- Nd₃Si₆N₁₁ (P4bm): HSE06 hybrid DFT (remark: 4f levels left out) computed band gap 4.2 eV
- GaPb₂Sb (I4̄2d), (100) surface: r2SCAN+rVV10 (remark: perhaps lowered by a distortion) γ_surf 0.5 J/m^2
- ScB4 (P4/mbm): DFT-LDA net magnetization 0.0 μB per atom
- MgIn2SnAs4 (I-42m), (102) surface: r2SCAN+rVV10 ionization energy 5.2 eV
- YGa (Cmcm), (111) surface, slab: large: r2SCAN meta-GGA r²SCAN adsorption energy of N -1.92 eV
- FeTiO3 (Cc), (010) surface: r2SCAN+U NH₃ adsorption energy at a metal or metalloid cation site -1.52 eV
- CuAlSeS (I2₁2₁2₁): r2SCAN meta-GGA E_f -0.9 eV per atom
- Hf₃₆CuSn₁₈P₁₇ (P3̄m1): GGA-PBEsol mass per unit volume 10.56 g cm⁻³, decomposition energy ΔE_d (compound minus competing phases) 66 meV per atom, density of states at the Fermi level 0.58 per eV per atom
- Nb₂CP (P6₃/mmc): r2SCAN meta-GGA mass per unit volume 6.96 g cm⁻³, decomposition energy ΔE_d (compound minus competing phases) 11 meV per atom, cohesive energy 6.85 eV per atom, density of states at the Fermi level 0.33 per eV per atom [expt.: density 7.09 g/cm³ (theoretical density from lattice parameters)]
- UNBr (R-3m): r2SCAN+D4 mass per unit volume 8.51 g cm⁻³, decomposition energy ΔE_d (compound minus competing phases) 24 meV per atom, density of states at the Fermi level 0.75 per eV per atom
- FeNi₈ (I4/mmm): r2SCAN meta-GGA net magnetization 1.0 μB per atom
- Cr2GaC MAX phase (P63/mmc): DFT-LDA atomic volume 10 A^3/atom
- CsCu₅S₃ (Pmma): r2SCAN+rVV10 E_f -0.5 eV per atom
- Zr₄GaN₂ (Cmcm): HSE06 hybrid DFT computed band gap 0.0 eV
- Hf₅GaSn₃ (P6₃/mcm), (101̄1) surface: r2SCAN meta-GGA γ_surf 1.8 J/m^2
- Sc₃GeSe₂ (Immm), (105) surface: r2SCAN meta-GGA γ_surf 0.7 J/m^2
- NbFeAl (Cmcm): r2SCAN meta-GGA atomic volume 15 A^3/atom
- monoclinic Cu₂SiS₃ (Cc): r2SCAN meta-GGA atomic volume 17 A^3/atom
- TlCu₃S₃ (Pm3̄n), (211) surface: r2SCAN meta-GGA E_vac − E_F 5.3 eV
- Hf₂SiAsTe₂ (P4̄m2): r2SCAN+rVV10 E_f -0.8 eV per atom
- KTl₄Se₂I (I4/mcm), (001) surface: r2SCAN+rVV10 semilocal electron affinity χ = E_vac − E_C 3.84 eV, depth of the valence band maximum below the vacuum level in semilocal DFT 4.41 eV
- Sr₂NiGa (R3m): r2SCAN+rVV10 bulk modulus B_0 26 GPa
- SnTaO₃ (C2): r2SCAN meta-GGA (remark: with most of the surface rearranged) elongation of the equilibrium crystal shape 1.11, flatness of the equilibrium crystal habit 1.561, fractional area of the dominant set of symmetry-equivalent faces on the Wulff polyhedron 22 %, weighted surface energy of the Wulff shape 0.63 J/m^2, formation energy of a 5 nm nanoparticle -2.273 eV per atom, sphericity Ψ of the equilibrium particle shape 0.90
- Li₄Mn₃Fe₃Nb₂O₁₆ (P1): HSE06 hybrid DFT computed band gap 2.6 eV
- ThFeAsN (P4/nmm), (102) surface: r2SCAN meta-GGA ionization energy 3.9 eV
- Cu₈BeAl₇O₁₆ (R3̄m): B3LYP E_f -2.3 eV per atom
- Rh₃Cu₅ (R3̄m): r2SCAN meta-GGA atomic volume 13 A^3/atom
- YMoO₃ (Pnma), (121) surface: r2SCAN meta-GGA adsorption energy of intact H₂O (r²SCAN) -1.42 eV
- wurtzite-derived MgGeN₂: QSGW with the vertex E_g (QSGW with vertex corrections) 5.22 eV, smallest direct gap in vertex-corrected quasiparticle self-consistent GW 5.22 eV [expt.: MgGeN2 (Pna21): band gap 4.28 eV (film, optical transmittance)]
- Rb₄AuS (R3̄m): r2SCAN+rVV10 atomic volume 42 A^3/atom
- SrBi₂Ta₂O₉ (I4/mmm): HSE06 hybrid DFT atomic volume 13 A^3/atom [expt.: volume 13.85 Å³/atom (diffraction)]
- MnCo₃Ge₂ (P3̄m1), (101̄3) surface: r2SCAN meta-GGA E_vac − E_F 4.6 eV